Calculations on germanium substituting for boron in KBBF (KBe2BO3F2) (1/4 substitution) with HSE06@PBE yield a calculated largest Eg near the Fermi energy of 3.491 eV, a calculated occupied-unoccupied gap of 2.271 eV, a net spin magnetic moment per cell of 1 Bohr magnetons and a highest spin moment of any atom of 0.200 Bohr magnetons. In the lab, undoped KBe2BO3F2 (R32) shows an optical gap of 8.43 eV (UV absorption edge).

Calculations on WMo3S4Se4 (Pm) with PBE+D3(BJ) yield a calculated largest Eg near the Fermi energy of 0.737 eV and a calculated occupied-unoccupied gap of 0.737 eV.

Calculations on hexagonal W2SSe3 (P-6m2) with GFN1-xTB (tight binding) yield a calculated largest Eg near the Fermi energy of 1.032 eV and a calculated occupied-unoccupied gap of 1.032 eV.

Calculations on Mg7SeTe6 (R-3m) with PBEsol0 yield a calculated largest Eg near the Fermi energy of 1.742 eV and a calculated occupied-unoccupied gap of 1.742 eV.